Q: What does r2SCAN give for wurtzite CdS (+0.5% uniaxial strain along [1-100])?
A: The average volume per atom is 25.5 Å3/atom.
Experiment gives unstrained CdS (P63mc) a volume of 25.12 Å³/atom (diffraction).

Q: What does LDA give for Sn3Np (No. 123)?
A: The average volume per atom is 23.1 Å3/atom.
Measurements on Sn3Np (Pm-3m) find a volume of 24.77 Å³/atom (diffraction).

Task: estimate the r2SCAN+D3(BJ) result for ordered W0.5Mo0.5VSe4 (No. 8).
Answer: average volume per atom 20.0 Å3/atom

Q: What does PBEsol give for NbMoCo6 (P4/mmm)?
A: The average volume per atom is 11.5 Å3/atom.

Task: estimate the SevenNet-l3i5 (machine-learned potential) result for TaHfVO6 (No. 102).
Answer: average volume per atom 11.9 Å3/atom

Q: What does HSE06 give for Nb8Pb (I4/mmm)?
A: The average volume per atom is 18.5 Å3/atom.

Task: estimate the PBEsol result for Ti6O (No. 162).
Answer: average volume per atom 14.8 Å3/atom
As measured, it has a volume of 15.43 Å³/atom (diffraction).

Task: estimate the PET-OMat-S+D3(BJ) (machine-learned potential) result for ordered Mo0.25W0.75S2 (No. 44) (-1.5% uniaxial strain along [100]).
Answer: average volume per atom 17.4 Å3/atom

Task: estimate the rev-vdW-DF2 result for NbSe2 (No. 160).
Answer: average volume per atom 21.5 Å3/atom
When NbSe2 (P-6m2) is measured, the volume is 22.24 Å³/atom (diffraction).

Task: estimate the PBEsol result for AuAgSrSiTe3Se (No. 1).
Answer: average volume per atom 28.5 Å3/atom

Q: What does r2SCAN+rVV10 give for GaCuY (No. 12)?
A: The average volume per atom is 18.6 Å3/atom.

Q: What does r2SCAN give for cubic TaPb2ScO6 (No. 225) (at 6 GPa)?
A: The average volume per atom is 13.1 Å3/atom.

Q: What does r2SCAN give for Ni2PdRuB2 (No. 42) (-0.8% biaxial strain in the (010) plane)?
A: The average volume per atom is 10.0 Å3/atom.

Q: What does MACE-MPA-0+D3(BJ) (machine-learned potential) give for PNO2F6 (No. 12) (at 1 GPa)?
A: The average volume per atom is 12.0 Å3/atom.

Task: estimate the BLYP result for ordered Mg0.25Hg0.75S (No. 215).
Answer: average volume per atom 27.5 Å3/atom

Task: estimate the PBEsol result for CrMn2GeS6 (No. 146) (+4.5% uniaxial strain along [0001]).
Answer: average volume per atom 15.9 Å3/atom